| formula | symmetry | case | functional | mean atomic volume [Å^3/atom] | experiment |
|---|---|---|---|---|---|
| NiAg3Cl8 | C2/m | - | r²SCAN+U+rVV10 | 22.8 | - |
| CuRhRuNb | Pmmm | - | r2SCAN meta-GGA | 14.0 | - |
| rhombohedral FeF3 | R-3c | - | r²SCAN+U | 12.8 | volume = 12.98 Å³/atom (diffraction) |
| Mo0.25Ta0.75Se2 | P63/mmc | random alloy | r²SCAN+rVV10 | 21.9 | - |